At the PET-OMAD-S (machine-learned potential) level, La2PSe in P4/mmm shows an arithmetic mean of the Voigt and Reuss shear moduli of 22.39 GPa, an aggregate Young's modulus Y (VRH) of 60.50 GPa, a highest zone-center phonon frequency of the computed cell of 180.3 cm-1, a mixing energy relative to LaSe and LaP in the Fm-3m structure of -68.11 meV/atom, a ν (Hill average) of 0.351 and a speed of sound (longitudinal, polycrystalline) of 4.055 km s⁻¹. According to PBEsol, Ca2MgC3N6 in C2/m has a total (electronic + ionic) dielectric constant of 8.3. According to PET-MAD-S 1.6+D3(BJ) (machine-learned potential), aluminum nitride (AlN) (biaxial ε_∥ = +2%, (0001) plane) has a directionally averaged lattice thermal conductivity κ_L at room temperature of 247.6 W/(m·K), a lattice thermal conductivity κ_⊥ (normal to c) at room temperature of 246.6 W/(m·K), a c-axis phonon thermal conductivity κ_ph at room temperature of 249.5 W/(m·K) and a lattice thermal conductivity (κ_xx + κ_yy + κ_zz)/3 at room temperature with one isotope per element of 247.8 W/(m·K). Measurements on AlN (P63mc) find a thermal conductivity of 2.5 W/(cm K) (single crystal, 300 K, grown by sublimation). Measurements on unstrained AlN (2H, P63mc) find a thermal conductivity of 2.85 W/(cm K). Measurements on unstrained AlN (P63mc) find a thermal conductivity of 285 W/(m K) (295 K). At the PET-OMAD-S (machine-learned potential) level, potassium lanthanum sulfide (KLaS2) in R-3m shows an arithmetic mean of the Voigt and Reuss shear moduli of 19.37 GPa, an aggregate Young's modulus Y (VRH) of 49.38 GPa, an elastic stiffness c11 of 64.26 GPa, an elastic stiffness c12 of 24.20 GPa, an elastic stiffness c13 of 21.07 GPa and an elastic stiffness c33 of 67.91 GPa. According to revTPSS, BaMg2 in P63/mmc has a near-Fermi-level density of states (DOS, window half-width ≈ 0.4 eV) of 0.838 states/eV per atom. According to PBEsol, rock-salt zirconium monocarbide in Fm-3m has a near-Fermi-level density of states (DOS, window half-width ≈ 0.2 eV) of 0.154 states/eV per atom, an avg. Fermi velocity v_F of 5.583 10⁵ m/s, an arithmetic mean of the Voigt and Reuss shear moduli of 171.1 GPa, an aggregate Young's modulus Y (VRH) of 413.5 GPa, an elastic stiffness c11 of 499.3 GPa and an elastic stiffness c12 of 105.2 GPa. Experimentally, it has a shear modulus of 172 GPa (single crystal, 298 K), a Young's modulus of 395 GPa (298 K), a C11 of 472 GPa (rock salt, single crystal) and a C12 of 98.7 GPa (rock salt, single crystal). At the PET-OMat-S (machine-learned potential) level, yttrium disilicide (YSi2) in P6/mmm shows a V/N of 19.1 Å³/atom. In experiments on it, the volume is 17.71 Å³/atom (diffraction). According to PBEsol, zinc silicon nitride (ZnSiN2) in R3m has a unit-cell parameter a of 3.056 Å, a length of lattice vector c of 15.48 Å, a theoretical density of 4.836 g/cm³, an average nearest-neighbour interatomic distance of 1.777 Å, a d_min(N–first shell) of 1.653 Å and a longest N–neighbour distance in the first coordination sphere of 2.090 Å. At the PBEsol level, sudburyite (PdSb) in P63/mmc shows a V/N of 20.2 Å³/atom. Measurements on it find a volume of 20.10 Å³/atom (diffraction). At the PBE level, cubic perovskite cesium calcium fluoride shows an arithmetic mean of the Voigt and Reuss shear moduli of 26.50 GPa, an aggregate Young's modulus Y (VRH) of 66.83 GPa, an elastic stiffness c11 of 90.74 GPa, an elastic stiffness c12 of 24.56 GPa and an elastic stiffness c44 of 22.83 GPa. Experiment gives it a shear modulus of 30.6 GPa (Voigt average of measured elastic constants), a C11 of 102 GPa, a C12 of 25.3 GPa and a C44 of 25.5 GPa. According to GW (G0W0@PBEsol), sphalerite (zinc(II) sulfide) has a computed smallest valence-to-conduction band gap at the same k-point of 3.380 eV. Measurements on it find a band gap of 3.67 eV (sphalerite). According to PBEsol, rhombohedral aluminium carbide (+1.6% uniaxial deformation along [0001]) has a polycrystalline shear wave velocity of 6.164 km s⁻¹ and a Debye temperature from elastic constants of 895.9 K. At the PBE+D3(BJ) level, LaSi2Ge2 in P-3m1 (on the lattice of LaAl2Ge2) shows a near-Fermi-level density of states (DOS, window half-width ≈ 0.2 eV) of 0.553 states/eV per atom. At the PBEsol level, TiAl2 in Cmcm shows a near-Fermi-level density of states (DOS, window half-width ≈ 0.2 eV) of 0.725 states/eV per atom, an arithmetic mean of the Voigt and Reuss shear moduli of 65.15 GPa, an aggregate Young's modulus Y (VRH) of 163.1 GPa, a ν (Hill average) of 0.252, a speed of sound (longitudinal, polycrystalline) of 7.428 km s⁻¹ and a polycrystalline shear wave velocity of 4.278 km s⁻¹. At the PBEsol level, RuIrAgCu in P3m1 shows a K_0 of 220 GPa. According to PBE+D3(BJ), rock-salt calcium sulphide in Fm-3m has a V/N of 22.4 Å³/atom. In the lab, CaS (Fm-3m) shows a volume of 23.03 Å³/atom (diffraction).